DFT results

- ScTaO₄ (P-4m2), same cell size and shape as YTaO₄: GW (G₀W₀@PBE) computed smallest direct gap 4.011 eV
- ordered HfS₀.₅Se₁.₅, 2D sheet, biaxially strained in plane by +6%: HSE06@PBE computed smallest direct gap 2.265 eV
- cubic BaSi2 (P4132): HSE06+D3(BJ) computed smallest direct gap 0.385 eV; vs experiment: BaSi2 (Pnma): smallest direct gap 1.39 eV (film, 500 nm, 295 K, direct absorption edge from photocurrent spectrum)
- BiScO₃ (P3m1): PBE computed smallest direct gap 1.302 eV